1. La3Ag (P6_3/mmc, no. 194), at 3 GPa: DFT-PBEsol average volume per atom 27.1 Å³/atom
2. LiC (P-6m2): r2SCAN+D3(BJ) average volume per atom 7.8 Å³/atom; vs experiment: LiC (Immm): volume 11.99 Å³/atom (diffraction)